First-principles data

At the PET-OMat-S (machine-learned potential) level, CaBe2Ge2-type Pt2SrAs2 (-2.4% isotropic strain within the (100) plane) shows a ΔE vs. the undeformed cell of 11.93 meV atom⁻¹ and an average of the two in-plane principal stresses (tension taken as positive) of -4.079 GPa.
At the DFT (r2SCAN) level, InAl2As3 [P3m1] (-1% biaxial strain in the (0001) plane) shows a calculated electronic band gap of 1.38 eV.
According to DFT (r2SCAN), Sn2Cu5Ag [No. 25] (-1.6% isotropic strain within the (001) plane) (remark: doubtful: the k-mesh, or the interpolation on it, may be too coarse) has a ΔE vs. the undeformed cell of 3.280 meV atom⁻¹.
According to GW (G0W0 from PBE), α-quartz germanium dioxide [No. 152] has a calculated minimum direct band gap of 5.797 eV. Experimentally, it has a band gap of 6.6 eV (hexagonal, quartz type).
At the PBE+U level, VRb6Cs2O6 [No. 185] shows a cell parameter a of 7.296 angstrom and a cell length c of 19.80 angstrom.
According to DFT (PBEsol), CsCl-type nickel monosilicide (remark: doubtful: it includes the strain energy of another functional's geometry) has a total energy with respect to the P213 structure of 121.8 meV atom⁻¹.
According to r2SCAN+D3(BJ), ZrSe2 (zirconium diselenide) [No. 164] (at 3 GPa) has a cell parameter a of 3.729 angstrom, a cell length c of 5.908 angstrom, a mass density of 5.815 g/cm^3, a mean nearest-neighbor separation of 2.668 angstrom and an average of the 6 shortest interatomic distances from the Zr site of 2.668 angstrom. Experimentally, ZrSe2 (CdI2 type, P-3m1) at ambient pressure has a = 3.771, c = 6.148 Å. Experimentally, ZrSe2 (P-3m1) at ambient pressure has a density of 5.47 g/cm³.
According to SevenNet-0 (machine-learned potential), CdMgNF [No. 156] has a lowest q = 0 optical phonon frequency ν_opt (minus sign if imaginary) of 56.27 cm⁻¹.
According to DFT (r2SCAN), Ni6CoPt [No. 166] has a magnetic moment of 0.78 μB/atom.
At the DFT (PBE) level, Ti2CaBaO6 [No. 99] shows a VRH shear modulus G of 35.11 GPa, a Hill Young's modulus E_H of 90.36 GPa, a C11 of 247.9 GPa, a C12 of 110.5 GPa and a C13 of 72.58 GPa.
According to BLYP, rock-salt KBr [Fm-3m] has a total (electronic + ionic) dielectric constant of 6.0. As measured, it has a static permittivity of 4.9.
At the HSE06@PBE level, B2S3 (boron sulfide) [No. 167] shows a calculated minimum direct band gap of 2.182 eV.
At the DFT (PBE) level, L10 FePt shows an atomic volume of 14.0 Å^3/atom. Experiment gives FePt (P4/mmm) a volume of 13.80 Å³/atom (diffraction).
According to DFT (r2SCAN), HfZrTi2O8 [C222] (-1.5% uniaxial strain along [010]) (remark: doubtful) has a CBM effective mass of 0.80 m0.
According to PET-OMat-S (machine-learned potential), InPd2Sb [No. 51] (remark: without LO-TO splitting) has an ω_max(Γ) of 158 cm⁻¹.
At the DFT (PBE) level, Ga2Co3La [No. 191] shows a cell parameter a of 9.180 angstrom and a cell length c of 3.852 angstrom. Measurements on it find a = 8.892, c = 4.176 Å (HoNi2.6Ga2.4 type).